DFT results

rock-salt holmium mononitride, r2SCAN-optimized structure
functional: DD-RSH-CAM
remark: 4f levels left out
computed E_gap: 0.83 eV
experiment: HoN (Fm-3m): smallest direct gap = 1.48 eV (film, optical spectroscopy)

ZnBa3Sb2O9 (P63/mmc)
functional: hybrid DFT (HSE06)
computed E_gap: 4.21 eV

orthorhombic perovskite lanthanum gallate, r2SCAN-optimized structure
functional: G₀W₀@r²SCAN
computed E_gap: 5.84 eV
experiment: band gap = 4.4 eV (orthorhombic perovskite)

NdScO3 (neodymium scandate) (Pnma)
functional: RPBE
remark: 4f levels left out
computed E_gap: 4.35 eV
experiment: NdScO3 (Pnma): band gap = 5.52 eV (film, ellipsometry)

ZnCs2Ge3Se8 (P212121)
functional: B3LYP
remark: it relaxed far from the starting structure
computed E_gap: 2.73 eV
experiment: band gap = 2.31 eV (orthorhombic)

strontium magnesium tin selenide (SrMgSnSe4) (Fdd2)
functional: B3LYP
computed E_gap: 3.05 eV
experiment: SrMgSnSe4 (orthorhombic): band gap = 1.8 eV

sulvanite-type copper niobium selenide, r2SCAN-optimized structure
functional: PBEsol+DMFT at 600 K with a fixed double counting, paramagnetic
computed E_gap: 1.40 eV
experiment: band gap = 2.13 eV (optical)

B2 cesium auride, r2SCAN-optimized structure
functional: r²SCAN0
computed E_gap: 2.03 eV
experiment: band gap = 2.5 eV

chalcopyrite copper gallium selenide, r2SCAN-optimized structure
functional: HISS
computed E_gap: 1.82 eV
experiment: band gap = 1.68 eV (bulk)

KAsSe2 (Cc)
functional: BEEF-vdW
computed E_gap: 1.58 eV

barium niobium oxide (Ba5Nb4O15) (P-3m1)
functional: hybrid DFT (HSE06)
computed E_gap: 4.25 eV
experiment: band gap = 3.85 eV (layered perovskite)

CsGeI3 (R3m), on the r2SCAN+rVV10 structure
functional: HISS
computed E_gap: 1.26 eV
experiment: band gap = 1.74 eV (300 K, band-edge photoluminescence peak)

PbCl2-type tin(II) chloride, cell and ions relaxed in r2SCAN+rVV10
functional: DD-r²SCANH with spin-orbit coupling
computed E_gap: 4.56 eV
experiment: band gap = 3.9 eV (300 K, diffuse reflectance)

tetragonal lanthanum oxychloride
functional: r²SCANh
computed E_gap: 5.48 eV

green phase CuDy2BaO5
functional: B3LYP
remark: 4f levels left out
computed E_gap: 3.66 eV

gurimite (barium orthovanadate), r2SCAN-optimized structure
functional: HSE06 with spin-orbit coupling
computed E_gap: 5.37 eV
experiment: band gap = 3.8 eV (powder, diffuse reflectance)

La2MgTiO6 (P21/c), on the r2SCAN structure
functional: an optimally tuned hybrid with spin-orbit coupling
computed E_gap: 5.43 eV

cubic silicon pyrophosphate (Pa-3)
functional: hybrid DFT (HSE06)
computed E_gap: 7.97 eV

lead bismuth sulfide (PbBi2S4) (Pnma)
functional: r²SCAN+D4
computed E_gap: 1.23 eV

crednerite (MnCuO2)
functional: LAK
computed E_gap: 1.01 eV

spinel zinc gallate
functional: revPBE+D3
computed E_gap: 2.52 eV

LiGaS2 (lithium gallium sulfide) (Pna21), r2SCAN-optimized structure
functional: TASK
computed E_gap: 4.61 eV
experiment: band gap = 4.15 eV (orthorhombic Pna21, single crystal, optical absorption)

Pb2VO8Se2Cl (P21)
functional: r²SCANh
computed E_gap: 2.36 eV
experiment: Pb2VO8Se2Cl (monoclinic): band gap = 2.41 eV

defect chalcopyrite mercury gallium selenide (I-4), cell and ions relaxed in r2SCAN+rVV10
functional: hybrid DFT (HSE06)
computed E_gap: 1.87 eV
experiment: band gap = 1.95 eV (300 K, unpolarized, optical absorption)

Tl2TeBr6 (P4/mnc), cell and ions relaxed in r2SCAN+rVV10
functional: QSGW with the vertex
computed E_gap: 3.54 eV
experiment: optical gap = 2.06 eV (optical)

Ru2VGe (Fm-3m)
functional: HSE06+D3
computed E_gap: 0.00 eV

spinel iron orthogermanate, based on the r²SCAN + U crystal structure
functional: r²SCANh
computed E_gap: 1.56 eV
experiment: optical gap = 2.3 eV (spinel, single crystal, approximate, optical absorption edge)

BaZnOS (barium zinc oxysulfide) (Cmcm), r2SCAN-optimized structure
functional: LC-ωPBE
computed E_gap: 8.36 eV
experiment: band gap = 3.9 eV (powder, diffuse reflectance)

wurtz-stannite MgCu2SiS4, r2SCAN-optimized structure
functional: an optimally tuned hybrid with spin-orbit coupling
computed E_gap: 3.44 eV
experiment: optical gap = 3.2 eV (at an unstated temperature, by diffuse reflectance)

chalcopyrite LiInTe2 (I-42d), on the r2SCAN+rVV10 structure
functional: an optimally tuned hybrid with spin-orbit coupling
computed E_gap: 2.52 eV
experiment: band gap = 1.5 eV (tetragonal, direct)

AlI3 (aluminum triiodide) (P21/c)
functional: hybrid DFT (HSE06)
computed E_gap: 4.38 eV

NaH3Se2O6 (sodium trihydrogen selenite) (P21/c)
functional: HSEsol
computed E_gap: 5.93 eV
experiment: optical gap = 4.95 eV (α, single crystal, 293 K, optical absorption edge)